Calculated properties

In experiments on Ag2O (Pn-3m), the highest zone-centre phonon is 540 cm⁻¹ (powder, 300 K, far-infrared absorption). Calculations on cubic silver(I) oxide with PET-OMAD-S (machine-learned potential) (remark: without LO-TO splitting) yield a top optical phonon of 561 cm⁻¹. With PBE, we obtain for SrCaZr2O6 (space group P4/mmm) (remark: without LO-TO splitting) a top optical phonon of 811 cm⁻¹. With PET-OMat-S (machine-learned potential), we obtain for Ca$_{2}$CrNiO$_{6}$ (calcium chromium nickel oxide) (space group #123) (remark: without LO-TO splitting) a top optical phonon of 699 cm⁻¹. In experiments on unstrained MoP (P-6m2), the highest zone-centre phonon is 409 cm⁻¹ (single crystal, Raman at room temperature). With PBEsol, we obtain for molybdenum phosphide (space group #194) (biaxially strained by +3% in the (0001) plane) (remark: without LO-TO splitting) a top optical phonon of 442 cm⁻¹. Calculations on ilmenite zinc metastannate with PBEsol (remark: without LO-TO splitting) yield a top optical phonon of 606 cm⁻¹. Calculations on MgZnAsI (space group #156) with PET-MAD-S 1.6+D3(BJ) (machine-learned potential) (remark: without LO-TO splitting) yield a top optical phonon of 365 cm⁻¹. Calculations on intermetallic PdFe (space group #221) with PBE (remark: not the ground state; without LO-TO splitting) yield a top optical phonon of 170 cm⁻¹. Calculations on Ni2AlFe (space group P4/mmm) with PET-OMat-S (machine-learned potential) (remark: without LO-TO splitting) yield a top optical phonon of 325 cm⁻¹. Calculations on Cs2SnI6 (space group Fm-3m) (+1.5% biaxial strain in the (001) plane, other dimensions held) with PET-MAD-S 1.6 (machine-learned potential) (remark: without LO-TO splitting) yield a top optical phonon of 158 cm⁻¹. Calculations on InGaSb$_{2}$ (indium gallium antimonide) (space group #156) with PBEsol (remark: without LO-TO splitting) yield a top optical phonon of 207 cm⁻¹. Calculations on CdZnSSe (space group #160) with PET-MAD-S 1.6 (machine-learned potential) (remark: without LO-TO splitting) yield a top optical phonon of 298 cm⁻¹. With PET-MAD-S 1.6 (machine-learned potential), we obtain for W2O3Te3 (space group Cmm2) (remark: doubtful: it relaxed to a cell whose proportions differ from the given one's by over 8%; without LO-TO splitting) a top optical phonon of 1001 cm⁻¹. Experimentally, unstrained SnO2 (rutile (cassiterite), P42/mnm) has a highest zone-centre phonon of 773 cm⁻¹ (Raman). With PBE, we obtain for cassiterite (tin dioxide) (biaxially strained by +1.5% in the (001) plane) (remark: without LO-TO splitting) a top optical phonon of 680 cm⁻¹. With MACE-MPA-0 (machine-learned potential), we obtain for Sr$_{3}$HfTi$_{2}$O$_{9}$ (strontium hafnium titanium oxide) (space group #65) (remark: without LO-TO splitting) a top optical phonon of 822 cm⁻¹. With PBEsol, we obtain for intermetallic Al$_{3}$In (space group #139) (remark: without LO-TO splitting) a top optical phonon of 254 cm⁻¹. Calculations on HfMoN$_{2}$ (hafnium molybdenum nitride) (space group #187) with r²SCAN (remark: without LO-TO splitting) yield a top optical phonon of 599 cm⁻¹. With r²SCAN, we obtain for Ga$_{3}$AsP$_{2}$O$_{12}$ (space group #5) (biaxially strained by +1.6% in the (100) plane) (remark: without LO-TO splitting) a top optical phonon of 1184 cm⁻¹. When PdO (P42/mmc) is measured, the highest zone-centre phonon is 651 cm⁻¹ (single crystal, polarized Raman scattering). Calculations on palladinite (palladium(II) oxide) with SevenNet-0 (machine-learned potential) (remark: without LO-TO splitting) yield a top optical phonon of 440 cm⁻¹. As measured, AgGaSe2 (I-42d) has a highest zone-centre phonon of 252 cm⁻¹ (by infrared spectroscopy). Calculations on chalcopyrite AGSe with r²SCAN (remark: without LO-TO splitting) yield a top optical phonon of 240 cm⁻¹. With PBE+D4, we obtain for Al$_{3}$PAsSb (space group #8) (remark: without LO-TO splitting) a top optical phonon of 422 cm⁻¹. Calculations on intermetallic AuCuSn$_{2}$ (space group #187) with PET-OMat-S (machine-learned potential) (remark: without LO-TO splitting) yield a top optical phonon of 220 cm⁻¹. With PBE, we obtain for Na$_{2}$BaMgP$_{2}$O$_{8}$ (space group #147) (biaxially strained by -1.5% in the (0001) plane) (remark: without LO-TO splitting) a top optical phonon of 1075 cm⁻¹. With SevenNet-l3i5 (machine-learned potential), we obtain for LuRe$_{2}$SiC (space group #63) (remark: without LO-TO splitting) a top optical phonon of 943 cm⁻¹. With LDA, we obtain for B$_{2}$NP (space group #187) (remark: without LO-TO splitting) a top optical phonon of 1372 cm⁻¹. With PBE, we obtain for wurtzite magnesium telluride (biaxially strained by +0.8% in the (11$\bar{2}$0) plane) (remark: without LO-TO splitting) a top optical phonon of 253 cm⁻¹. Measurements on unstrained Cs2PtCl6 (Fm-3m) find a highest zone-centre phonon of 335 cm⁻¹ (powder, Raman). With PBEsol, we obtain for vacancy-ordered double perovskite cesium chloroplatinate (space group #225) (biaxially strained by +0.75% in the (001) plane) (remark: without LO-TO splitting) a top optical phonon of 334 cm⁻¹. With PBEsol, we obtain for LAO (space group #164) (remark: without LO-TO splitting) a top optical phonon of 698 cm⁻¹. Calculations on HfTiW$_{2}$N$_{4}$O$_{4}$ (space group #8) with PET-OMat-S (machine-learned potential) (remark: without LO-TO splitting) yield a top optical phonon of 885 cm⁻¹. Experimentally, AgI (P63mc) has a highest zone-centre phonon of 112 cm⁻¹ (nanostructure, Raman scattering). Calculations on tetragonal silver iodide (biaxially strained by +1.5% in the (001) plane) with GFN1-xTB (tight binding) (remark: doubtful: it relaxed to a cell whose proportions differ from the given one's by over 8%; without LO-TO splitting) yield a top optical phonon of 133 cm⁻¹. Calculations on In2Al2SbAs3 (space group R3m) with PET-OMat-S (machine-learned potential) (remark: without LO-TO splitting) yield a top optical phonon of 342 cm⁻¹. Measurements on unstrained Ge3N4 (Fd-3m) find a highest zone-centre phonon of 856 cm⁻¹ (powder, Raman spectroscopy). Calculations on spinel germanium nitride (+1.5% biaxial (001) strain at constant perpendicular cell length) with PET-MAD-S 1.6 (machine-learned potential) (remark: without LO-TO splitting) yield a top optical phonon of 812 cm⁻¹. Measurements on PbTiO3 (tetragonal perovskite, P4mm) at ambient pressure find a highest zone-centre phonon of 626.8 cm⁻¹ (ceramic, 300 K, unpolarised Raman). Calculations on cubic perovskite PTO (at 4 GPa) with PBE (remark: without LO-TO splitting) yield a top optical phonon of 483 cm⁻¹.